{"formula": "B2NP", "sg": "P-4m2", "case": "+3% uniaxial strain along [001]", "xc": "PBEsol", "transverse elastic wave velocity in the polycrystal [km/s]": 8.108, "Debye temperature from elastic constants [K]": 1284}
{"formula": "Cs4I3Cl", "sg": "Im-3m", "xc": "LDA", "transverse elastic wave velocity in the polycrystal [km/s]": 1.466, "Debye temperature from elastic constants [K]": 141.4}
{"formula": "Al6NbHf", "sg": "Cmmm", "xc": "PET-OMAD-S (machine-learned potential)", "transverse elastic wave velocity in the polycrystal [km/s]": 3.950, "Debye temperature from elastic constants [K]": 511.8}
{"formula": "α-BeSO4", "case": "+2% biaxial strain in the (001) plane", "xc": "PBEsol", "transverse elastic wave velocity in the polycrystal [km/s]": 3.657, "Debye temperature from elastic constants [K]": 517.3}
{"formula": "CdZnSc2", "sg": "Fm-3m", "xc": "LDA", "transverse elastic wave velocity in the polycrystal [km/s]": 2.629, "Debye temperature from elastic constants [K]": 328.9, "excess enthalpy over a mechanical mixture of Pm-3m ScZn and Pm-3m ScCd [meV atom⁻¹]": 27.07}
{"formula": "Na2HI", "sg": "P4/mmm", "xc": "PBEsol", "transverse elastic wave velocity in the polycrystal [km/s]": 1.967, "Debye temperature from elastic constants [K]": 216.7}
{"formula": "Al3PAs2", "sg": "P3m1", "xc": "PBEsol", "transverse elastic wave velocity in the polycrystal [km/s]": 3.555, "Debye temperature from elastic constants [K]": 419.9}
{"formula": "PdIr3", "sg": "Pm-3m", "xc": "PET-OMAD-S (machine-learned potential)", "transverse elastic wave velocity in the polycrystal [km/s]": 2.861, "Debye temperature from elastic constants [K]": 392.9}
{"formula": "CdZnTe2", "sg": "P-4m2", "xc": "PBEsol", "transverse elastic wave velocity in the polycrystal [km/s]": 1.765, "Debye temperature from elastic constants [K]": 187.4}
{"formula": "wurtzite ZnS", "case": "-0.5% uniaxial strain along [0001]", "xc": "PBEsol", "transverse elastic wave velocity in the polycrystal [km/s]": 2.825, "Debye temperature from elastic constants [K]": 352.1, "expt.": "unstrained ZnS (F-43m): transverse speed of sound = 2.776 km/s (295 K, Voigt-Reuss-Hill average of measured elastic constants); unstrained ZnS (cubic, F-43m): Debye temperature = 315 K (300 K)"}
{"formula": "Sc4SeS3", "sg": "Pm-3m", "xc": "PET-OMAD-S (machine-learned potential)", "transverse elastic wave velocity in the polycrystal [km/s]": 3.601, "Debye temperature from elastic constants [K]": 458.2}
{"formula": "V2TaB6", "sg": "R-3m", "xc": "PET-OMAD-S (machine-learned potential)", "transverse elastic wave velocity in the polycrystal [km/s]": 5.232, "Debye temperature from elastic constants [K]": 851.0}